Computed values

Sn3C2Ge [I-4m2] by LDA => c33 160.3 GPa, c44 76.94 GPa, Poisson's ratio νH in the Hill approximation 0.239, empirical-model Hv 9.734 GPa, aggregate compressional wave velocity VP 5.291 km/s, transverse sound velocity vt of the polycrystalline aggregate 3.098 km/s
SbVSe4, two-dimensional structure, uniaxial strain of +0.8% in the sheet plane, transverse to the shortest primitive vector by MACE-MPA-0 (machine-learned potential) => strain energy 0.353 meV per atom, σ2D (uniaxial, tensile positive) 0.348 N/m
double perovskite Ba2ScNbO6, ε_biax = +1.6% in the (001) plane by SCAN => mean atomic volume 14 A^3/atom
trigonal In2GaSe2S2 [P3m1] by r2SCAN+D3(BJ) => cell parameter a 3.983 Å, lattice parameter c 13.00 Å, density 4.845 g/cc, mean nearest-neighbor separation 2.483 Å, smallest first-neighbour distance of indium 2.523 Å, first-shell In bond distance (max.) 2.791 Å
orthorhombic WMo3N2 [Pmm2] by r2SCAN => average DOS within approximately ±0.4 eV of the Fermi level 0.598 states/eV per atom
fluorite-type CrO2 [Fm-3m] by MACE-MPA-0 (machine-learned potential) => mean atomic volume 10 A^3/atom; vs experiment: CrO2 (P42/mnm): volume = 9.50 Å³/atom (diffraction)
rhombohedral BAlAsSb [R3m] by PBEsol => electron band mass 0.32 m₀
tetragonal ZrTiS4 [P-4m2], external pressure of 4 GPa by LDA (remark: doubtful: the gap is so narrow that the bands may be crossed or inverted) => computed minimum direct band gap 0.176 eV